DFT results

monoclinic InGaO3 (space group Cm, no. 8), +2% [010] uniaxial strain, lateral dimensions fixed
functional: DFT-PBEsol
theoretical direct band gap: 1.205 eV
measured: unstrained InGaO3 (β-Ga2O3 type, C2/m): band gap = 3.3 eV (approximate)

orthorhombic HfZrTi2S8 (space group Cmm2, no. 35), ε_biax = +1% in the (001) plane
functional: GFN1-xTB (tight binding)
remark: doubtful: the gap is so narrow that the bands may be inverted
mh* (harmonic average over directions): 0.305 m_0

w-BN, ε_biax = -1.6% in the (11-20) plane
functional: DFT-PBEsol
mean atomic volume: 5.7 Å^3/atom
measured: unstrained BN (F-43m): volume = 5.91 Å³/atom (diffraction)

orthorhombic HfTi3O8 (space group Cmmm, no. 65), (001) in-plane biaxial strain of +1%, no out-of-plane cell relaxation
functional: DFT-HSE06
theoretical energy gap: 3.48 eV

monoclinic GeSi3O8 (space group C2, no. 5), ε_biax = -1% in the (001) plane
functional: DFT-PBEsol
mh* (harmonic average over directions): 2.416 m_0
energy difference ΔE with respect to the unstrained lattice: 0.711 meV atom⁻¹
average in-plane stress (tensile positive): -0.524 GPa

Mg3Cd2O5 (space group I4/mmm), -1.2% biaxial strain in the (100) plane
functional: vdW-DF-cx
mean atomic volume: 11.2 Å^3/atom

cubic perovskite PbSnO3 (space group Pm-3m)
functional: DFT-PBEsol
formation energy per atom: -1.43 eV/atom

tetragonal FeReO5 (space group P4/n, no. 85)
functional: PBE+U
unit-cell parameter a: 7.266 angstrom
c-axis length: 3.765 angstrom